First-principles data

SnI2 (stannous iodide) (space group Pnma, orthorhombic) / rev-vdW-DF2 / hole mass (harmonic mean over directions): 0.977 m_e
Sr2MgReO6 (space group Fm-3m, cubic), at 5 GPa / PBE (remark: doubtful) / largest spin moment on one atom: 0.707 μB
NbRu (space group P4/mmm, tetragonal) / PBEsol / volume: 15.5 Å³ per atom [measured: volume = 15.21 Å³/atom (diffraction)]
W3MoS2Se6 (space group P3m1, trigonal), -3% uniaxial strain along [1-100] / PBE+D3(BJ) / mean transverse strain: 0.532 %
ordered Ga0.4Al0.6N (space group I-4m2, tetragonal), at 6 GPa / CHGNet 0.3.0 (machine-learned potential) / volume: 10.7 Å³ per atom
Nb2SSe3 (space group P-6m2) / PBE+D3(BJ) (remark: without LO-TO splitting) / top optical phonon: 363 cm⁻¹
InGa3Se4 (space group Cm), -0.8% biaxial strain in the (100) plane / r2SCAN+D3(BJ) / mean electron mass: 0.14 electron masses
InPS2 (space group P-6m2) / PBEsol / volume: 19.6 Å³ per atom